ScPdP in F-43m by LDA (remark: without LO-TO splitting) → highest zone-center phonon frequency 274 cm-1
Ta2Sn in P6_3/mmc by GGA-PBEsol (remark: without LO-TO splitting) → highest zone-center phonon frequency 221 cm-1
InGaAsBi in P3m1, in the unit cell of InGaPBi by r²SCAN (remark: without LO-TO splitting) → highest zone-center phonon frequency 250 cm-1
Ba2GaNbO6 in I4/mmm, in the unit cell of Sr2GaNbO6 by MACE-MPA-0+D3(BJ) (machine-learned potential) (remark: without LO-TO splitting) → highest zone-center phonon frequency 834 cm-1
Mg2Cu3Sb in R-3m by HSE (remark: without LO-TO splitting) → highest zone-center phonon frequency 261 cm-1
stannite Cu2ZnSnSe4, -2.4% uniaxial deformation along [110] by GGA-PBEsol (remark: without LO-TO splitting) → highest zone-center phonon frequency 227 cm-1; vs experiment: unstrained Cu2ZnSnSe4 (I-4): highest zone-centre phonon 236 cm⁻¹ (powder, Raman)
MgWO4 in I4_1/a by r²SCAN (remark: without LO-TO splitting) → highest zone-center phonon frequency 905 cm-1; vs experiment: MgWO4 (wolframite, P2/c): highest zone-centre phonon 916.8 cm⁻¹ (single crystal, Raman scattering)
PtPO2F6 in Cmmm by r2SCAN+D3(BJ) (remark: without LO-TO splitting) → highest zone-center phonon frequency 1522 cm-1
CaHf2Ir2 in I4/mmm by GGA-PBEsol (remark: without LO-TO splitting) → highest zone-center phonon frequency 205 cm-1
TaSi in Pnma, +1% uniaxial deformation along [001] by r²SCAN (remark: without LO-TO splitting) → highest zone-center phonon frequency 450 cm-1
Nb2Mo in Cmcm by r²SCAN (remark: without LO-TO splitting) → highest zone-center phonon frequency 253 cm-1
CrB-type ScSi in Cmcm by HISS (remark: without LO-TO splitting) → highest zone-center phonon frequency 413 cm-1